First-principles data

PBE+D3(BJ) gives an atomically thin sheet of VSnSe4 (P2/m, No. 10) (number of layers: 2) a mean distance to the closest neighbouring atom of 2.533 Å, a thickness excluding van der Waals radii of 8.971 Å and a mean layer spacing of 5.816 Å. DFT (PBE) gives bcc elemental lithium a density of states within about 0.2 eV of the Fermi energy of 0.480 states/eV per atom and a ⟨v_F⟩ of 8.388 10⁵ m/s. DFT (PBEsol) predicts that the (11-20) surface of RhCo (P-6m2) (6.5 Å film) has a surface energy per unit area of 2.76 J m⁻². DFT (PBEsol) gives the (001) facet of rock-salt titanium(III) nitride (Fm-3m, No. 225) (10.5-Å-thick slab) a surface energy per unit area of 1.46 J m⁻². DFT-LDA gives the (001) facet of α-lanthanum carbide (6.5-Å-thick slab) a density of states within about 0.2 eV of the Fermi energy of 0.305 states/eV per atom. HSE06@PBE predicts that the (100) facet of Cs2PdI6 (I4/mmm, No. 139) (9.2-Å-thick slab) has an EA of 4.77 eV. LAK predicts that Mg3CdCu8 (P-4m2, No. 115) has a density of states within about 0.4 eV of the Fermi energy of 0.368 states/eV per atom. DFT (PBE) gives Zn substituting for Cu in RbCuHfN2 (P-4m2) (1 in 6) a substitution energy of 0.21 eV. HSE06@PBE gives an atomically thin sheet of WSTe (P-3m1, No. 164) (number of layers: 3) a calculated E_gap of 0.75 eV. MACE-MPA-0 (machine-learned potential) predicts that O_N (site 2 of 3) in LaY4N5 (R-3m, No. 166) (substitution level 1/15) has a substitution energy of -3.59 eV. r2SCAN meta-GGA gives V_Se^{0} in Sn2SeTe (R-3m, No. 166) (28-atom supercell, elemental reference states) (remark: doubtful: it includes the strain energy of another functional's geometry) a defect formation enthalpy ΔH_f of 1.94 eV. r2SCAN meta-GGA gives P substituting for S in CsLi3S2 (P-3m1) (1 in 12) (remark: doubtful) an a of 5.889 Å, a cell parameter along the c axis of 6.541 Å and a relative change in volume per atom of 1.593 %. PET-MAD-S 1.6 (machine-learned potential) gives V_S^{0} (site 3 of 3) in Cd2Zn2S3Se (Pm, No. 6) (32-atom supercell, elemental reference states) a defect formation enthalpy ΔH_f of 2.46 eV. EAM (force field) predicts that the (001) facet of AlCu (Pmmn, No. 59) (20.7-Å-thick slab) has a surface energy per unit area of 1.19 J m⁻². PBE+D3 predicts that the (110) surface of chalcopyrite CuInSe2 (I-42d) (4.1 Å film) has an IP of 5.23 eV. Experimentally, CuInSe2 (I-42d) has an ionisation energy of 5.65 eV (single crystal, (011) face, photoelectron spectroscopy). PBE+rVV10L gives the (110) facet of cubic indium mononitride (5.4-Å-thick slab) an IP of 5.13 eV. DFT (PBEsol) gives GaBP2 (P3m1, No. 156) a lowest optical phonon frequency at Γ (imaginary shown as negative) of 115.4 cm^-1. PET-OMat-S (machine-learned potential) gives YSc3Al2N6 (C2) a maximum zone-centre phonon frequency ω_max of the modelled cell of 661.1 cm^-1. MACE-MPA-0 (machine-learned potential) gives the (100) surface of HfO2 (P42/nmc) (8.9 Å film) a surface energy per unit area of 1.41 J m⁻². HSE06@PBE gives Lu2Si3N4O3 (P-421m, No. 113) a calculated E_gap of 3.91 eV. r2SCAN meta-GGA gives CuPt-type InAlP2 a calculated E_gap of 1.71 eV. Experimentally, Al0.5In0.5P (alloy, F-43m) has a smallest direct gap of 2.69 eV (film, 5 K). DFT (PBE) predicts that NbTiS4 (Pmn21, No. 31) has a density of states within about 0.4 eV of the Fermi energy of 0.456 states/eV per atom. PET-MAD-S 1.6+D3(BJ) (machine-learned potential) predicts that rock-salt lithium chloride has a maximum zone-centre phonon frequency ω_max of the modelled cell of 247.6 cm^-1. DFT (PBEsol) gives the (010) surface of CrAlB3 (Cm) (5.9 Å film) (remark: doubtful) a WF of 4.35 eV. r2SCAN meta-GGA predicts that B_i^{0} in D019 WCo3 (24-site supercell, μ_W at the W-rich limit) (remark: doubtful: it includes the strain energy of another functional's geometry) has a defect formation enthalpy ΔH_f of 1.33 eV. r2SCAN meta-GGA predicts that Fe substituting for Zn (site 2 of 5) in CdZn5O6 (P3m1) (1 in 20) has a substitution energy of 0.71 eV. DFT (PBE) predicts that the (110) facet of BC8 elemental tin (8.4 Å film with H-terminated surfaces) has an EA of 4.46 eV. SevenNet-l3i5 (machine-learned potential) predicts that V_O^{0} (3-fold site) in HfZr2TiO8 (I-4, No. 82) (24-atom supercell, elemental reference states) has a defect formation enthalpy ΔH_f of 5.88 eV. r2SCAN+D4 gives an atomically thin sheet of Bi2Sb2Se3Te3 (C2/m, No. 12) (number of layers: 2) an IP of 5.11 eV. DFT (PBEsol) gives Li2TaNbO6 (R3) a compression modulus of 121 GPa. r2SCAN meta-GGA gives the (110) facet of InAlGaAs3 (C2221, No. 20) (5.5-Å-thick slab) (remark: doubtful: it includes the strain energy of another functional's geometry) a surface energy per unit area of 1.07 J m⁻². PBEsol+D3(BJ) predicts that InAlGaN3 (Cm, No. 8) has an InGa2N3–InAl2N3 mixing energy (Cm endmembers as reference) of -3.033 meV/atom.